Simulation summary

r2SCAN+U run on V2W2O11 (space group P212121) finished: mass density = 5.05 g cm⁻³, energy above the convex hull of competing phases = 28 meV atom⁻¹
HSE06 run on BaHfP2 (space group R-3m) finished: calculated electronic band gap = 0.0 eV
r2SCAN run on (140) NaMgCl3 surface (space group Pnma) finished: surface energy σ = 0.3 J/m²
r2SCAN, quasi-harmonic to first order run on MoBO3 (space group R-3c) finished: r²SCAN orientation-averaged coefficient of linear thermal expansion at 300 K = 3.5 ×10⁻⁶ K⁻¹, linear thermal expansivity α averaged from 300 K to 1000 K using the r2SCAN meta-GGA = 4.7 ×10⁻⁶ K⁻¹, average Grüneisen parameter at 300 K (r2SCAN) = 0.74, constant-volume thermal pressure coefficient at 300 K from the r2SCAN functional = 1.89 MPa/K
r2SCAN's bands fitted to HSE06's (with spin-orbit coupling) run on Ge3SiTe6 (space group R3), temperature: 600, bands: hse06, carriers: electrons, doping: 19 finished: SOC-included HSE06 gap of the input bands = 1.25 eV
AMSET without the carriers' screening of phonons (r2SCAN's bands fitted to HSE06's, with spin-orbit coupling) run on copper(I) sulfide (space group P43212), temperature: 600, bands: hse06, carriers: holes, doping: 19 finished: p-type carrier mobility at 600 K computed with AMSET = 10 cm²/Vs, AMSET hole mobility along the second-best axis at 600 K = 12 cm²/Vs, fraction of hole scattering due to polar phonons in the pure crystal at 600 K = 87 %, intrinsic hole–polar-phonon scattering rate at 600 K = 68.4 per ps, AMSET carrier mobility at a p-type doping level of 10¹⁹ cm⁻³ and T = 600 K = 8 cm²/Vs, AMSET-predicted p-type electrical conductivity at a carrier density of 10¹⁹ cm⁻³ and T = 600 K = 13 S/cm
r2SCAN run on Pb3O4 (space group Pbam) finished: net magnetization = 0.0 μB per atom
r2SCAN run on NaVWO6 (space group Cc) finished: mass density = 4.47 g cm⁻³, energy above the convex hull of competing phases = 57 meV atom⁻¹, E_coh per atom = 5.76 eV atom⁻¹
r2SCAN run on (100) Cs2LiBiO3 surface (space group P213) finished: surface energy σ = 0.3 J/m²
r2SCAN+rVV10 run on Ag4Bi2O5 (space group Pnna) finished: volume = 16 A^3/atom [experiment: volume = 16.22 Å³/atom (diffraction)]
r2SCAN run on NdTa2O6 (space group Pmma) finished: optical transmission window width above the lowest-energy plasmon = 0.00 eV, width of the energy window where the principal components of Re ε differ in sign = 0.39 eV, CIE 1976 a,b chroma = 22, L* value = 28, a* value = 21, color coordinate b* = -8
r2SCAN run on Heusler Co2MnSi (space group Fm-3m) finished: formation energy = -0.5 eV atom⁻¹ [experiment: formation enthalpy = -169.6 kJ/mol (powder, 298 K, high-temperature direct synthesis calorimetry)]
r2SCAN run on (010) Ca6Al4Sb7As surface (space group Pm) finished: surface energy σ = 0.8 J/m²
r2SCAN run on lithium metasilicate (space group Cmc21), temperature: 300 finished: r2SCAN-BTE phonon thermal conductivity at 300 K, maximised over all directions = 15.86 W m⁻¹ K⁻¹, isotropic average of the lattice thermal conductivity tensor at 300 K without isotopic disorder (phonon Boltzmann equation, r2SCAN meta-GGA) = 13.50 W m⁻¹ K⁻¹, four-phonon contribution to the total scattering rate of heat-carrying phonons at 300 K (BTE, r2SCAN) = 7.0 %, cutoff MFP giving half of the total lattice thermal conductivity at 300 K by the BTE with the r2SCAN meta-GGA = 46.5 nm, a-axis lattice thermal conductivity at 300 K (r2SCAN, phonon BTE) = 11.24 W m⁻¹ K⁻¹, κL along b at 300 K (r2SCAN, phonon BTE) = 12.84 W m⁻¹ K⁻¹
a learned potential, harmonic, on a structure that the potential relaxed and DFT didn't run on Ta2Si4O13 (space group P321) finished: lowest Γ-point optical phonon frequency from a machine-learned potential (negative if imaginary) = 38 1/cm, highest zone-centre mode wavenumber from an ML force field neglecting LO/TO splitting = 1230 1/cm, MLIP-predicted frequency of the softest cell-doubling mode (negative for an unstable mode) = 29 1/cm, largest imaginary phonon frequency from a machine-learning potential (given as negative, 0 if none) = 0 1/cm, maximum phonon frequency (machine-learning potential) = 1244 1/cm, average phonon frequency from a machine-learning interatomic potential = 503 1/cm
r2SCAN+rVV10 run on KNaPd3PtSe6 (space group P3m1) finished: mass density = 6.11 g cm⁻³, energy above the convex hull of competing phases = 15 meV atom⁻¹, E_coh per atom = 3.78 eV atom⁻¹
r2SCAN+U with independent particles and HSE06's gap, at long wavelengths run on molybdenum pentoxide (space group C2/c), gap: HSE06, wavelength: 193, thickness: 500 finished: long-wavelength refractive index (IPA) = 3.00, Δn(ω→0) in the IPA = 0.465
Boltzmann equation in r2SCAN+rVV10 run on Ag2ZnSnS4 (space group Pc), temperature: 300 finished: lattice thermal conductivity (κxx + κyy + κzz)/3 at 300 K (r2SCAN, BTE) = 0.65 W m⁻¹ K⁻¹, minimum over directions of the lattice thermal conductivity κl at 300 K from r2SCAN Boltzmann transport = 0.62 W m⁻¹ K⁻¹, max-to-min anisotropy ratio of the phonon thermal conductivity at 300 K from r²SCAN BTE calculations = 1.11, mean phonon Γ/ω (r2SCAN+vdW, 300 K) = 3.5 %, relative coherence contribution to the lattice thermal conductivity at 300 K (BTE, r2SCAN) = 18.25 %
PBEsol run on (110) ScHfCu4 surface (space group P4/mmm) finished: surface energy σ = 1.6 J/m²
Boltzmann transport at a constant relaxation time (r2SCAN's bands fitted to HSE06's, with spin-orbit coupling) run on GaSn2Bi (space group I-42d) finished: Seebeck coefficient S at 300 K and zero doping = -27 μV/K, transport effective mass of electrons for n = 10²⁰ cm⁻³ at 300 K = 0.13 mₑ, S (n-type, 10²⁰ cm⁻³, 300 K, constant τ) = -27 μV/K, hole conductivity effective mass m*c (p = 10²⁰ cm⁻³, T = 300 K) = 0.27 mₑ, S (p-type, 10²⁰ cm⁻³, 300 K, constant τ) = -22 μV/K, n-type Fermi surface complexity factor Nv*K* at 10²⁰ cm⁻³ and 300 K = 7.5
PBEsol run on monoclinic titanium monoxide finished: incompressibility = 213 GPa
r2SCAN run on Cu20Ge3Si3 (space group R3m) finished: volume = 12 A^3/atom
HSE06+D3 run on phosphorus trifluoride (space group R3m) finished: calculated minimum direct energy gap = 7.47 eV, mass density = 1.38 g cm⁻³, energy above the convex hull of competing phases = 45 meV atom⁻¹
HSE06 run on lithium metathiogermanate (space group Imm2) finished: calculated minimum direct energy gap = 2.40 eV, calculated band gap with SOC = 2.36 eV
r2SCAN run on rutile nickel dioxide, no spin finished: mass density = 5.80 g cm⁻³, E_coh per atom = 4.20 eV atom⁻¹, DOS at EF = 0.862 per eV per atom
optB86b-vdW run on Bi2OSe2 (space group P4/nmm) finished: net magnetization = 0.0 μB per atom
r2SCAN run on Cu37In3Ga6Si6 (space group R3m) finished: formation energy = 0.0 eV atom⁻¹
perturbation theory (r2SCAN) run on Ga2Se5 (space group I4/m), temperature: 900, bands: hse06, carriers: holes, doping: 19 finished: high-frequency dielectric constant ε∞ used in the AMSET calculation = 9.2
r2SCAN+rVV10 run on MgIn3SnP5 (space group P21) finished: incompressibility = 68 GPa
HSE06 run on CaAuO2 (space group Cmce) finished: calculated electronic band gap = 2.4 eV
r2SCAN run on AuIr3O8 (space group Cmmm), (112) surface finished: E_vac − EF = 5.7 eV
r2SCAN+rVV10 run on Sb2Te2S (space group R-3m) finished: incompressibility = 32 GPa